With GGA-PBEsol, we obtain for the Co3 Ni2 Pt3 (100) surface in Immm (5.4 Å film) an electronic density of states near the Fermi level (within about 0.2 eV) of 1.468 states/eV per atom, a spin polarization near the Fermi level of -72.35 % and a largest atomic spin magnetic moment of 2.088 μ_B.
Calculations on P2 S1 Sb1 Sc4 in Cmmm with GGA-PBEsol yield a v$_L$ (polycrystal) of 6.431 km s⁻¹, a speed of sound (shear waves, polycrystal) of 3.765 km s⁻¹ and a Debye temperature Θ$_D$ from the average sound velocity of 463.4 K.
Calculations on a neutral copper antisite on the scandium site in Co1 Cu1 In1 Sc1 in F$\bar{4}$3m (32-atom cell) with GGA-PBEsol (remark: doubtful) yield an average outward movement of the atoms coordinating the defect site of -0.159 Å and a maximum change in position of a host atom of 0.177 Å.
Calculations on the Mo1 Pt3 (100) surface in I4/mmm (3.9 Å film) with GGA-PBEsol yield a workfunction of 5.6 eV.
Calculations on Mg4 Mn1 N8 Ta3 in R$\bar{3}$m with GGA-PBEsol yield an electronic density of states near the Fermi level (within about 0.4 eV) of 0.332 states/eV per atom, a spin polarization near the Fermi level of -29.21 % and a largest atomic spin magnetic moment of 1.545 μ_B.
With HSE, we obtain for the Ga1 Y1 Zr2 (110) surface in Cmcm (8.3 Å film) a workfunction of 3.1 eV.
Calculations on a neutral As-on-Sc antisite (next to 3 As and 3 Te) in Sc8SiAs3Te4 in R-3m (32-atom cell, from the pure elements) with r²SCAN+SOC (remark: doubtful: it includes the strain energy of another functional's geometry) yield an E$_{form}$ of 3.7 eV.
With WC, we obtain for the Al1 Cu1 Ga2 Sr1 (100) surface in I$\bar{4}$m2 (10.5 Å film) (remark: doubtful: it includes the strain energy of another functional's geometry) a γ$_{surf}$ of 1.1 J/m².
With MACE-MPA-0 (machine-learned potential), we obtain for a neutral N interstitial in Ta4Rh3 in P6/mmm (28-atom cell, Ta-rich) an E$_{form}$ of -1.0 eV.
With GGA-PBEsol, we obtain for Ti2Pd3Ag in P4/mmm a C$_{33}$ of 214.7 GPa, a C$_{44}$ of 74.67 GPa, a Voigt-Reuss-Hill Poisson ratio ν$_{VRH}$ of 0.372, a v$_L$ (polycrystal) of 4.812 km s⁻¹, a speed of sound (shear waves, polycrystal) of 2.175 km s⁻¹ and a Debye temperature Θ$_D$ from the average sound velocity of 294.6 K.
With HSE, we obtain for the Ag1 Ca2 Y1 (110) surface in P4mm (7.7 Å film) (remark: doubtful: it includes the strain energy of another functional's geometry) a γ$_{surf}$ of 0.6 J/m².
Calculations on a tin-for-gallium substitution (site 4 of 8) in Ga8 S2 Se3 Te3 in Cm (1 in 16) with rVV10 yield an energy of substitution of 1.1 eV.
Calculations on S8 Sn3 Ta1 in C2/m with optPBE-vdW yield an electronic density of states near the Fermi level (within about 0.4 eV) of 0.207 states/eV per atom.
Calculations on a bismuth-for-calcium substitution in Ca1 Cs1 F2 H1 in P4/mmm (1 in 6) with optB88-vdW (remark: doubtful: it includes the strain energy of another functional's geometry) yield an energy of substitution of 6.7 eV.
With GGA-PBEsol, we obtain for Te substituting for P in GaAl2PSb2 in Cm (1 in 6) (remark: doubtful) an energy of substitution of 1.0 eV.
Calculations on B1 Pt1 in Fmmm with LDA yield an electronic density of states near the Fermi level (within about 0.4 eV) of 0.104 states/eV per atom.
With GGA-PBEsol, we obtain for Ca2 O6 Pb1 Sn1 in P2$_1$/c (remark: doubtful) a reciprocal of the direction-averaged inverse hole effective mass of 2.599 m0.
With HSE, we obtain for alpha-PbO2-type SnO$_2$ a volume of 12 Å³ per atom. In the lab, SnO2 (P42/mnm) shows a volume of 11.92 Å³/atom (diffraction).
With HSE, we obtain for the Co1 Si1 Sr1 (100) surface in P4/nmm (3.9 Å film) (remark: doubtful: it includes the strain energy of another functional's geometry) a γ$_{surf}$ of 1.2 J/m².
With GGA-PBEsol, we obtain for a phosphorus-for-tin substitution (6-fold site) in Ag1 In3 S8 Sn2 in R3m (1 in 4) an energy of substitution of 1.1 eV.
With rev-vdW-DF2, we obtain for a neutral B interstitial in NbPdCu4 in F-43m (24-atom cell) an electronic density of states near the Fermi level (within about 0.4 eV) of 0.475 states/eV per atom.
Calculations on Sb substituting for Nb (next to 2 C and 4 N) in TiNb3C2N2 in I4/mmm (1 in 12) with GGA-PBEsol yield an electronic density of states near the Fermi level (within about 0.4 eV) of 0.383 states/eV per atom.
Calculations on B2 K3 O6 Y1 in Pnnm with GGA-PBEsol yield a calculated largest gap near E$_F$ of 3.230 eV and a calculated HOMO-LUMO gap of 3.230 eV.
With r²SCAN, we obtain for As1 Pt1 Sb1 Sr1 in Amm2 an electronic density of states near the Fermi level (within about 0.4 eV) of 0.346 states/eV per atom.